We ran revPBE+D3(BJ) on GaAl2P2As (P3m1) and found that its theoretical electronic band gap is 1.5 eV.
We ran HSE06@PBE on ε-InSe and found that its theoretical electronic band gap is 0.9 eV. Experiment gives it a band gap of 1.31 eV (4 K, near-band-edge photoluminescence peak).
When ZrTiLi2 (Imma) is calculated with GGA-PBEsol, the theoretical electronic band gap is 0.0 eV.
When SnSiO4 (Pmn21) is calculated with HSE06+D3(BJ), the theoretical electronic band gap is 3.5 eV.
We ran HSE06@PBE on the (0001) surface of β-Ge$_3$N$_4$ (P6$_3$/m, hexagonal) (7.7 Å film) and found that its theoretical electronic band gap is 2.1 eV.
We ran r2SCAN meta-GGA on the (11$\bar{2}$0) surface of W$_2$TiCN$_2$ (P$\bar{6}$m2, hexagonal) (4.3 Å film) and found that its theoretical electronic band gap is 0.0 eV.
When the (101) surface of Bi$_2$O$_2$Te (I4/mmm, tetragonal) (3.8 Å film) is calculated with PBE+D3(BJ), the theoretical electronic band gap is 1.0 eV.
We ran r2SCAN meta-GGA on Sn$_2$Si$_3$CGe$_4$ (Cm, monoclinic) and found that its theoretical electronic band gap is 0.0 eV.
We ran revTPSS on Al$_4$PAs$_2$Sb (R3m, rhombohedral) and found that its theoretical electronic band gap is 0.5 eV.
We ran GGA-PBE on MgSiO3 (C2/m) and found that its theoretical electronic band gap is 4.5 eV. As measured, MgSiO3 (enstatite, Pbca) has a band gap of 8.8 eV (300 K, normal-incidence specular reflectance).
We ran HSE06+D3(BJ) on the (11$\bar{2}$0) surface of ZnCdS$_2$ (P3m1, trigonal) (3.9 Å film) and found that its theoretical electronic band gap is 3.8 eV.
We ran GGA-PBEsol on Janus SnSSe and found that its theoretical electronic band gap is 0.7 eV. When SnSSe (alloy, P-3m1) is measured, the band gap is 1.59 eV (nanostructure, diffuse reflectance).
We ran HSE06@PBE on AlGaInN$_3$ (Cm, monoclinic) and found that its theoretical electronic band gap is 2.5 eV.
We ran HSE06@PBE on Al$_3$GaO$_6$ (Pm, monoclinic) and found that its theoretical electronic band gap is 5.1 eV. In experiments on Al3GaO6 (alloy, R-3c), the band gap is 7.88 eV (film, XPS energy-loss onset).
We ran DFT-LDA on In$_5$NP$_3$As (Imm2, orthorhombic) and found that its theoretical electronic band gap is 0.0 eV.
We ran RPBE on antifluorite Li$_2$Se and found that its theoretical electronic band gap is 3.2 eV.